Simulation summary

Mg2ZnO3 (space group Cc, monoclinic), under biaxial strain of +1.2% in the (001) plane by PET-OMat-S (machine-learned potential) → atomic volume 12 Å³ per atom
BaGaAlSe4 (space group P4/nbm, tetragonal) by optPBE-vdW → atomic volume 30 Å³ per atom
SrFe2PAs (space group I4mm, tetragonal) by GGA-PBEsol → incompressibility 91 GPa
PdAl2 (space group Fm-3m, cubic) by optPBE-vdW → atomic volume 18 Å³ per atom
NiCu4Al5 (space group P4/mmm) by r²SCAN → atomic volume 13 Å³ per atom
CaMn2P2 (space group P-3m1), +0.75% uniaxial strain along [0001] by HISS (remark: doubtful) → theoretical energy gap 0.5 eV
LaPtCu4 (space group P-6m2, hexagonal) by HSE → theoretical energy gap 0.0 eV
Ca2SnGeAs4 (space group I-4, tetragonal) by TM (remark: doubtful: it relaxed to a cell whose proportions differ from the given one's by over 8%) → harmonic mean of the directional hole effective masses 0.213 m_e
In3Al2As5 (space group R3m, rhombohedral), uniaxial strain ε = +4.5% along [0001] by r²SCAN (remark: without LO-TO splitting) → highest phonon wavenumber at q = 0 (without LO–TO splitting) 345 cm^-1
CoB (space group Cmcm), +1.12% shear strain between [010] and [100] by optB88-vdW → density of states N(E) averaged over approximately E_F ± 0.2 eV 0.372 states/eV per atom, mean carrier speed at the Fermi energy 3.069 10⁵ m/s, strain energy E_s 0.444 meV/atom, shear component of the stress tensor 1.628 GPa
Ag2Ga2S3Te (space group C2, monoclinic) by r2SCAN+D4 → electron effective mass 0.15 m_e
CdSn2I4Br2 (space group C2/m, monoclinic) by r2SCAN+rVV10 → electron effective mass 0.44 m_e
Ga2Si2O7 (space group Fd-3m, cubic) by OFR2 → formation enthalpy -2.2 eV per atom
TiMoSi2 (space group C2/m, monoclinic) by PET-MAD-S 1.6 (machine-learned potential) → incompressibility 156 GPa
NbPtS2Se2 (space group P-3m1, trigonal) by optB88-vdW → minimum optical phonon frequency ω_min at the Γ point (imaginary modes negative) 26.73 cm^-1
KBrCl2 (space group R-3m, rhombohedral) by GGA-PBEsol → theoretical smallest direct gap 2.675 eV
BaPbO3 (space group R-3, rhombohedral) by r²SCAN → highest Gamma-point phonon wavenumber of the calculated cell 536.2 cm^-1
Al6MoWCo4 (space group I4/mmm, tetragonal), using the Ti6MoWCo4 cell parameters by r²SCAN → theoretical energy gap 0.0 eV
KSr2Nb3O10 (space group P4/mmm) by r²SCAN (remark: doubtful) → harmonic mean of the directional hole effective masses 2.210 m_e
CaV2O6 (space group C2/m, monoclinic) by AM05 → theoretical energy gap 2.8 eV
V3S5Se (space group P3m1) by HSE06+D3(BJ) → formation enthalpy -1.1 eV per atom
TaW3 (space group P4/nmm, tetragonal) by GGA-PBEsol (remark: without LO-TO splitting) → highest phonon wavenumber at q = 0 (without LO–TO splitting) 215 cm^-1
ScNb2Zn (space group P4/mmm, tetragonal) by PBEsol+DMFT → highest long-lived on-site d-electron moment in the paramagnetic (PM) phase 0.177 Bohr magnetons, largest instantaneous d-shell moment m_inst 1.781 Bohr magnetons, mass enhancement m*/m 1.122
InGaB2N4 (space group Amm2), +1.2% uniaxial strain along [010] by GGA-PBEsol → strain energy E_s 1.314 meV/atom, uniaxial stress (+ tensile, − compressive) 3.756 GPa
Cu2SiS3 (space group Cmc21) by B1WC → theoretical energy gap 2.4 eV; vs measured: Cu2SiS3 (Cc): band gap 2.56 eV (powder)
Ba4SrTe5 (space group R-3m), +3.6% uniaxial strain along [0001], other dimensions held by B3PW91 → theoretical energy gap 2.8 eV
ZrAu5Sb (space group P4/mmm) by LDA+SOC → density of states N(E) averaged over approximately E_F ± 0.2 eV 0.546 states/eV per atom
Mg2CdBN3 (space group P63/mmc, hexagonal), using the Mg2ZnBN3 cell parameters by r²SCAN → average nearest-neighbour interatomic distance 1.739 Å, avg. NN distance at the Cd site (3 neighbors) 1.988 Å
Zr2N (space group P-3m1, trigonal) by GGA-PBEsol → formation enthalpy -1.3 eV per atom
Au5Ni (space group P4/mmm), on the lattice of Pt5Ni by r2SCAN+SOC → density of states N(E) averaged over approximately E_F ± 0.2 eV 0.397 states/eV per atom
CuRh2Zn (space group I-4m2, tetragonal), using the IrRh2Zn cell parameters by HISS → net magnetization 0.4 μB per atom
AsP3 (space group R3) by r²SCAN → atomic volume 21 Å³ per atom